| formula | symmetry | case | measured | theory | result |
|---|---|---|---|---|---|
| rhombohedral AlGa$_{3}$Sb$_{4}$ | #160 | -2% axial strain in the [0001] direction | - | RPBE | volume 31 Å^3/atom |
| TiSiO4 | Pmn21 | - | Ti0.5Si0.5O2 (alloy): static permittivity = 23 (sol-gel film calcined at 600 C, 0.5 kHz to 13 MHz, approximate) | PBEsol | low-frequency dielectric constant 42 |
| orthorhombic Co$_{7}$Ru | #38 | [010] axis strained by +2%, remaining dimensions unchanged | - | SevenNet-l3i5 (machine-learned potential) | E$_{strain}$ 4.163 meV per atom; σ (uniaxial, tension positive) 5.784 GPa |
| tetragonal BrHg | #139 | - | volume = 30.00 Å³/atom (diffraction) | PET-OMAD-S+D3(BJ) (machine-learned potential) | volume 28 Å^3/atom |